Q: What does PBEsol give for CdPbSSe (R3m) (under 4 GPa)?
A: The lowest q = 0 optical phonon frequency ν_opt (minus sign if imaginary) is 75.08 1/cm.

Q: What does MACE-MPA-0 (machine-learned potential) give for ordered ScRuAs0.5P0.5 (P-6)?
A: The lowest q = 0 optical phonon frequency ν_opt (minus sign if imaginary) is -51.64 1/cm.

Task: estimate the PBE result for Al2InN3 (Cmc21).
Answer: lowest q = 0 optical phonon frequency ν_opt (minus sign if imaginary) 125.9 1/cm, average high-frequency dielectric constant 5.542 and long-wavelength refractive index n∞ averaged over polarisation directions 2.354

Task: estimate the PET-OMAD-S (machine-learned potential) result for wurtzite GaAs (P63mc) (uniaxial strain ε = +2.4% along [11-20]).
Answer: lowest q = 0 optical phonon frequency ν_opt (minus sign if imaginary) 52.89 1/cm

Q: What does PBEsol give for ordered CdS0.75Se0.25 (P3m1)?
A: The lowest q = 0 optical phonon frequency ν_opt (minus sign if imaginary) is 31.71 1/cm.

Q: What does PBEsol give for cotunnite (PbCl2) (Pnma) (+1.6% uniaxial strain along [100], other dimensions held)?
A: The lowest q = 0 optical phonon frequency ν_opt (minus sign if imaginary) is 22.00 1/cm, the average high-frequency dielectric constant is 5.110 and the long-wavelength refractive index n∞ averaged over polarisation directions is 2.260.
Experimentally, unstrained PbCl2 (Pnma) has an electronic permittivity of 4.5 (square of refractive index). Experimentally, unstrained PbCl2 (cotunnite, Pnma) has a refractive index of 2.217 (at 589 nm, natural mineral).

Task: estimate the PBEsol result for Al2GaB2As5 (Imm2) (uniaxial strain ε = -1% along [100]).
Answer: lowest q = 0 optical phonon frequency ν_opt (minus sign if imaginary) 62.93 1/cm

Task: estimate the MACE-MPA-0 (machine-learned potential) result for Zn2SbTaAs4 (Pmm2).
Answer: lowest q = 0 optical phonon frequency ν_opt (minus sign if imaginary) 40.53 1/cm

Task: estimate the PBEsol result for Ta2MgO6 (P42/mnm) (under 12 GPa).
Answer: lowest q = 0 optical phonon frequency ν_opt (minus sign if imaginary) 39.64 1/cm, average high-frequency dielectric constant 5.174, long-wavelength refractive index n∞ averaged over polarisation directions 2.275 and birefringence (ne − no) 0.111
As measured, Ta2MgO6 (P42/mnm) at ambient pressure has a refractive index of 2.07 (in the basal plane, direct focusing in a polarizing microscope).

Task: estimate the PET-OMAD-S (machine-learned potential) result for ZnSiN2 (P3m1) (-1.6% uniaxial strain along [1-100]).
Answer: lowest q = 0 optical phonon frequency ν_opt (minus sign if imaginary) 165.4 1/cm

Q: What does PBEsol give for full-Heusler Co2MnSi?
A: The lowest q = 0 optical phonon frequency ν_opt (minus sign if imaginary) is 264.6 1/cm.

Task: estimate the SevenNet-0 (machine-learned potential) result for Ni3Sb (Pm-3m).
Answer: lowest q = 0 optical phonon frequency ν_opt (minus sign if imaginary) 106.8 1/cm

Q: What does PBEsol give for BaAl2HfO6 (P4/mmm)?
A: The lowest q = 0 optical phonon frequency ν_opt (minus sign if imaginary) is -219.0 1/cm.

Q: What does PBE give for Zn2CdMg3S6 (P3m1) (in the unit cell of Mg3CdZn2Se6)?
A: The lowest q = 0 optical phonon frequency ν_opt (minus sign if imaginary) is 36.77 1/cm, the average high-frequency dielectric constant is 5.105 and the long-wavelength refractive index n∞ averaged over polarisation directions is 2.260.

Task: estimate the PBE result for ordered Cd0.5Zn0.5Te (R3m).
Answer: lowest q = 0 optical phonon frequency ν_opt (minus sign if imaginary) 32.83 1/cm

Task: estimate the MACE-MPA-0 (machine-learned potential) result for Ga5NP2As2 (R3m).
Answer: lowest q = 0 optical phonon frequency ν_opt (minus sign if imaginary) 45.35 1/cm